Computed values

orthorhombic Na2SrHgAs2 (space group Pmc21)
functional: r2SCAN
formation energy: -0.76 eV/atom

hexagonal BaAg2Se2 (space group P63/mmc)
functional: r2SCAN+rVV10
net magnetic moment: 0.00 μB/atom

tetragonal MoBeSi (space group P4/nmm)
functional: r2SCAN
computed band gap: 0.00 eV

trigonal CaIn5N2 (space group P-3m1)
functional: r2SCAN+rVV10
highest plasma frequency of any direction: 5.47 eV
difference between the highest and the lowest plasma frequency: 4.84 eV

orthorhombic Ti2MoSn (space group Cmcm)
functional: PBEsol, quasi-harmonic to first order
mean linear thermal expansion at 300 K by PBEsol: 8.2 10⁻⁶/K
mean linear thermal expansion from 300 to 1000 K by PBEsol: 8.7 10⁻⁶/K
mean Grüneisen parameter at 300 K by PBEsol: 1.59

hexagonal LaNi2Al3 (space group P6/mmm)
functional: r2SCAN
volume: 16.8 Å³/atom
experiment: LaNi2Al3 (Cmcm): volume = 17.06 Å³/atom (diffraction)

Li2Te (space group P4/nmm)
functional: r2SCAN+rVV10
volume: 21.3 Å³/atom
experiment: Li2Te (Fm-3m): volume = 22.93 Å³/atom (diffraction)

PtAuSn2 (space group P-3m1)
functional: r2SCAN
resistivity at 300 K of a square wire 8 nm wide in r2SCAN: 31.0 μΩ cm

LiLaTa2O7 (space group I-4m2)
functional: r2SCAN
electronic permittivity: 4.05
lowest optical vibration at Γ: 70 cm⁻¹
highest vibration at Γ, with the longitudinal shift: 932 cm⁻¹
mean frequency of the polar vibrations: 96 cm⁻¹

tetragonal cadmium iodide (CdI2) (space group P42/nmc)
functional: optB86b-vdW
volume: 40.6 Å³/atom
experiment: CdI2 (P3m1): volume = 35.48 Å³/atom (diffraction)

tetragonal Y4Ge2C (space group I4/mmm)
functional: r2SCAN
density: 5.11 g/cm³
energy above competing phases: 35 meV/atom
cohesive energy: 5.35 eV/atom
states at Fermi level: 0.07 per eV per atom

Y3Si2C2 (space group Cmmm)
functional: r2SCAN, from the optical spectrum
plasma energy of the free electrons: 3.05 eV

BeSbHBO4(OH) (space group P1)
functional: r2SCAN+rVV10
volume: 8.8 Å³/atom

Na2AgSb (space group Cmcm)
functional: r2SCAN+rVV10
remark: without LO-TO splitting
highest zone-center phonon frequency: 211 cm-1

Sr2Pd (space group Pnma)
functional: r2SCAN
net magnetic moment: 0.00 μB/atom

CaPd3 (space group Pm-3m)
functional: isotropic Eliashberg theory in PBEsol
superconducting temperature by isotropic Eliashberg theory: 0.0 K

cubic Ca3AsCl3 (space group Pm-3m), gap: G0W0, wavelength: 589, thickness: 500
functional: r2SCAN with independent particles and G0W0's gap, where absorption reaches 1 per μm
photon energy at which absorption reaches 1 per μm: 3.95 eV

BaSi2O5 (space group Pnma)
functional: an optimally tuned hybrid (PBE-based, with a spin-orbit correction)
computed excess of the least direct gap over the band gap, by the optimally tuned hybrid: 0.17 eV

triclinic CsTlWO4 (space group P-1)
functional: r2SCAN
formation energy: -2.07 eV/atom

monoclinic Li2GaAlO4 (space group Pc)
functional: r2SCAN+rVV10
net magnetic moment: 0.00 μB/atom

rhombohedral lutetium iodide (LuI3) (space group R-3)
functional: a calculation of effective masses (r2SCAN on HSE06+D3's structure, without spin-orbit coupling)
mean hole mass: 0.85 mₑ
density-of-states mass of the electrons: 6.21 mₑ
electron mass in the lightest direction: 0.73 mₑ
electrons' distance to the next band at their edge: 0.43 eV
density-of-states mass of the holes: 1.19 mₑ
hole mass in the lightest direction: 0.40 mₑ

orthorhombic TlLaCdSe3 (space group Cmcm)
functional: r2SCAN
formation energy: -1.32 eV/atom

LiPaN2 (space group I41/amd)
functional: r2SCAN
remark: without LO-TO splitting
highest zone-center phonon frequency: 522 cm-1

trigonal K3(BH4)2Cl (space group P-3m1)
functional: the Bethe-Salpeter equation (on r2SCAN's bands)
binding energy of the lowest singlet exciton by the Bethe-Salpeter equation: 1.797 eV
height of the first bright exciton above the lowest singlet: 0.000 meV
total oscillator strength of the first bright exciton: 3.22 per nm³
best-polarised oscillator strength of the first bright exciton: 4.8 per nm³
height of the lowest singlet exciton above the lowest triplet: 248.8 meV

tetragonal MgTiNi2Sb2 (space group I-42d)
functional: HSE06
computed band gap: 0.54 eV
experiment: MgTiNi2Sb2 (alloy, F-43m): band gap = 0.22 eV (thermal activation of electrical conductivity)

trigonal BiSnSbO6 (space group P312)
functional: r2SCAN
net magnetic moment: 0.00 μB/atom

trigonal ordered K0.25Na0.75S (space group P-3m1), temperature: 300
functional: Boltzmann equation in PET-MAD (on a structure that the potential relaxed and DFT didn't)
mean lattice thermal conductivity at 300 K by the Boltzmann equation in a learned potential: 1.80 W/(m K)
lattice thermal conductivity in its best direction at 300 K by the Boltzmann equation in a learned potential: 2.10 W/(m K)
lattice thermal conductivity in its worst direction at 300 K by the Boltzmann equation in a learned potential: 1.30 W/(m K)
ratio of the best direction's lattice thermal conductivity to the worst's at 300 K by the Boltzmann equation in a learned potential: 1.63
mean lattice thermal conductivity with one isotope of each element at 300 K by the Boltzmann equation in a learned potential: 1.80 W/(m K)
mean width of the phonons, as a share of their frequency, at 300 K by the Boltzmann equation in a learned potential: 4.4 %

rhombohedral Li4AlH3O2 (space group R-3m)
functional: HSE06
computed band gap: 5.11 eV

tetragonal cadmium orthosilicate (Cd2SiO4) (space group I-4)
functional: HSE06
computed band gap: 3.18 eV

monoclinic lithium borohydride (LiBH4) (space group Cc)
functional: r2SCAN+rVV10
computed least direct gap: 7.57 eV

orthorhombic Rb2AgPdCl5 (space group Cmmm)
functional: a calculation of effective masses (r2SCAN on HSE06's structure, without spin-orbit coupling)
holes' distance to the next band at their edge: 0.77 eV
electrons' least distance to the next band, among the states near their edge: 1.57 eV
holes' least distance to the next band, among the states near their edge: 0.62 eV
greater of the two carriers' density-of-states masses in r2SCAN: 8.35 mₑ

rhombohedral CsSn2B3O9 (space group R-3c)
functional: a learned potential, on a structure that the potential relaxed and DFT didn't
volume by a learned potential, on a structure that it relaxed and DFT didn't: 13.20 Å³ per atom
formation energy by a learned potential, on a structure that it relaxed and DFT didn't: -2.292 eV per atom
energy above rivals by a learned potential, on a structure that it relaxed and DFT didn't: 139 meV per atom